Simulation summary

DFT-PBEsol gives Li2Ag5 (space group C2/m) a density of states within about 0.2 eV of the Fermi level of 0.275 states/eV per atom. DFT-PBEsol gives a F_O center (site 1 of 9) in La5YO9 (space group Cm) (1 in 18) a net spin moment of the cell of 1 μB and a largest spin moment on one atom of 0.034 μB. DFT-PBEsol predicts that a Ga_Si center in Sn3Si3N8 (space group P-6) (1 in 6) (remark: doubtful: the moment doesn't fit the electron count, so bands are partly filled on this k-mesh) has a net spin moment of the cell of 0.891 μB and a largest spin moment on one atom of 0.146 μB. DFT (r2SCAN) predicts that O3-type NaCrS2 has a lattice constant a of 3.574 Å, a lattice constant c of 19.28 Å, a density of 3.248 g/cm³, a mean distance to the nearest neighbour of 2.531 Å and a shortest distance between two atoms of 2.436 Å. Measurements on it find a = 3.549, c = 19.44 Å (rhombohedral) and a density of 3.3 g/cm³ (caswellsilverite, calculated from cell, X-ray). DFT (r2SCAN) predicts that a Sn_Al center (6-fold site) in andalusite (Al2SiO5) (1 in 8) (remark: doubtful) has a net spin moment of the cell of 0.499 μB and a largest spin moment on one atom of 0.190 μB. DFT-PBEsol gives the (101) surface of RbFe2Bi2 (space group I4/mmm) (7.0 Å film) a net moment of 1.0 μB/atom. DFT-PBEsol gives Li6VPO8 (space group Pm) a mean distance from V to its 4 nearest neighbours of 1.716 Å and a mean distance from P to its 4 nearest neighbours of 1.556 Å. DFT (r2SCAN) predicts that Al2Se3 (space group Cc) has a volume of 25 Å³/atom. Measurements on Al2Se3 (Cc) find a volume of 24.63 Å³/atom (diffraction). rev-vdW-DF2 gives GeBiSbTe4 (space group R3m) an energy of formation of -0.1 eV/atom. rev-vdW-DF2 predicts that a sheet of 1T-TiSe2 (space group P-3m1) (1 layer) has a work function of 5.5 eV. DFT-PBEsol predicts that an O_C center in B1 TaC (1 in 16) has a density of states within about 0.4 eV of the Fermi level of 0.297 states/eV per atom. DFT-PBEsol gives CdCl2 (space group Pnnm) a volume of 24 Å³/atom. As measured, CdCl2 (R-3m) has a volume of 24.94 Å³/atom (diffraction).